Compound & Symmetry & Case & Theory & Remark & Result & experiment \\
\hline
SnGe3SSe3 & I4mm & - & SCAN & doubtful: it includes the strain energy of another functional's geometry & formation enthalpy -0.2 eV atom⁻¹ & - \\
CsAlTe2 & Immm & at 2 GPa & HSE06 & - & lattice parameter a 6.357 Å; b 7.791 Å; unit-cell edge length c 12.04 Å; ρ$_{calc}$ 4.624 g/cm³; mean NN distance 2.865 Å; minimum first-shell coordination distance d$_{min}$ of Cs 3.675 Å & - \\
CuCr2S4 & Fd-3m & started as I41/amd & PET-OMat-S (machine-learned potential) & - & volume 17 Å^3/atom & volume 16.91 Å³/atom (diffraction) \\
fct CoPt & - & -2.25% biaxial strain in the (001) plane & r2SCAN & - & density of states within about 0.2 eV of the Fermi energy 0.682 states/eV per atom; ⟨v$_F$⟩ 4.968 10⁵ m/s; spin polarization ratio near the Fermi energy -52.94 %; largest on-site spin moment 2.130 μB; mean biaxial stress (tension positive) -10.31 GPa & CoPt (P4/mmm): ordered moment 1.7 μB (for Co, on a powder) \\
NCl & P-1 & - & LDA & - & calculated smallest valence-to-conduction band gap at the same k-point 2.636 eV & - \\
tetragonal C4 S1 Zr8 & #115 & - & SevenNet-l3i5 (machine-learned potential) & - & volume 17 Å^3/atom & - \\
hexagonal Ba1 Sn5 & #191 & - & PBEsol & doubtful & density of states within about 0.2 eV of the Fermi energy 0.403 states/eV per atom & - \\
SiS2 & C2221 & - & HISS & - & calculated smallest valence-to-conduction band gap at the same k-point 4.287 eV; hole conductivity effective mass (directional harmonic mean) 1.336 m₀ & - \\
La2Dy2Ge2O & I4/mmm & - & SevenNet-0 (machine-learned potential) & - & shear modulus (VRH average) 20.84 GPa; VRH Young's modulus 57.35 GPa; elastic stiffness coefficient c$_{11}$ 152.0 GPa; elastic stiffness coefficient c$_{12}$ 78.95 GPa; elastic stiffness coefficient c$_{13}$ 48.47 GPa; elastic stiffness coefficient c$_{33}$ 83.67 GPa & - \\
NaZnF3 & R3c & - & PBEsol & - & conduction-band effective mass 0.48 m₀ & - \\
cubic Co1 F3 & #221 & - & r2SCAN & - & density of states within about 0.2 eV of the Fermi energy 0.708 states/eV per atom; ⟨v$_F$⟩ 1.930 10⁵ m/s; spin polarization ratio near the Fermi energy -97.51 %; largest on-site spin moment 3.284 μB & Co1 F3 (R-3c): ordered moment 4.4 μB (for Co, 4.2 K) \\
Pb2VMo2Se10 & P-3m1 & on the lattice of Sn2VMo2Se10 & r2SCAN+rVV10 & - & magnetization M 0.1 Bohr magnetons per atom & - \\